Simulation summary

compound, symmetry, functional, remark, energy of formation [eV/atom], expt.
cuprostibite (Cu₂Sb), -, "PET-OMATPES (a learned potential that was trained on r2SCAN), at its own relaxed structure and not DFT's", -, 0.02, formation enthalpy = -11.7 kJ/mol (298 K)
Co2B, I4/mcm, revTPSS, -, -0.30, -
Cu₂BaGeS₄, P3₁21, r2SCAN0, -, -1.08, -
luberoite (Pt₅Se₄), -, r2SCAN+D3, -, -0.37, "formation enthalpy = -242.7 kJ/mol (monoclinic, 298 K)"
α-GeTe, R3m, rev-vdW-DF2, -, -0.10, formation enthalpy = -7.8 kcal/mol (298 K)
CsTmCdTe3, Cmcm, PBE+D3, -, -1.05, -
MoF₅, C2/m, r2SCAN-L, -, -2.58, formation enthalpy = -2.392 eV/atom
rock-salt TiC, -, BEEF-vdW, -, -0.81, formation enthalpy = -43.85 kcal/mol (cubic)
Sc5Sn3, P63/mcm, r2SCAN+D3, -, -0.79, -
Mo₃Al₂O₁₂, P2₁/c, HSE06+D3, D3 may have made this false, -2.26, -
CeIr2, Fd-3m, vdW-DF-cx, -, -0.74, -
rhombohedral PbCs₄Br₆, -, HSE06+D3, -, -1.76, -
NiBaF₄, Cmc2₁, PBEsol, -, -2.79, -
red bronze Mo₃KO₉, -, RPBE, -, -1.95, -
MnBr₂, P3̄m1, r2SCAN+D4, -, -1.25, "formation enthalpy = -384.9 kJ/mol (hexagonal, 298 K)"
cubic BaZrO3, Pm-3m, rev-vdW-DF2, -, -3.51, formation enthalpy = -423.2 kcal/mol (298 K)
NiB, Cmcm, PBE+D3, -, -0.28, "formation enthalpy = -46.4 kJ/mol (orthorhombic, 298 K)"
Pt₃Nb, P2₁/m, r2SCAN+D3, -, -0.73, -
vacancy-ordered double perovskite Rb2SnBr6, Fm-3m, vdW-DF3-opt2, -, -1.23, -
brown phase CuNd₂BaO₅, -, BLYP, -, -2.67, -
D022 Ni₃V, I4/mmm, revPBE+D3, -, -0.26, -
Al₂Fe₃Si₃O₁₂ garnet, -, r2SCAN+D3, D3 may have made this false, -2.61, "formation enthalpy = -5261.3 kJ/mol, or -2.7265 eV/atom (almandine, 298 K)"
marcasite-type OsP2, Pnnm, r2SCAN+D3, -, -0.64, formation enthalpy = -31.5 kcal/mol (298 K)
C14 Mn₂Ti, -, vdW-DF2, -, -0.28, "formation enthalpy = -87 kJ/mol, or -0.3 eV per atom (give or take 0.023, at 298 K, by drop calorimetry)"
Ti₆Na₂O₁₃, C2/m, PBE, -, -2.90, "formation enthalpy = -6320 kJ/mol (powder, 298.15 K, hydrofluoric acid solution calorimetry)"
LuLa₃Se₆, Pnnm, r2SCAN+rVV10, -, -2.31, -
AuTeI, P2₁/c, OFR2, -, -0.13, -
Lu₅Ge₃, P6₃/mcm, revPBE+D3, -, -0.86, formation enthalpy = -744.8 kJ/mol (298.15 K)
monoclinic Li2ZrO3, C2/c, revPBE, -, -2.60, "formation enthalpy = -1777 kJ/mol (298.15 K, isoperibol solution calorimetry)"
Ba2SmInSe5, Cmc21, HSEsol, -, -1.87, -
cotunnite-type CaH₂, -, "PET-OMATPES (a learned potential that was trained on r2SCAN), at its own relaxed structure and not DFT's", -, -0.66, "formation enthalpy = -188.7 kJ/mol (orthorhombic, 298 K)"
Ag₅CsTe₃, P4₂/mnm, rev-vdW-DF2, -, -0.27, -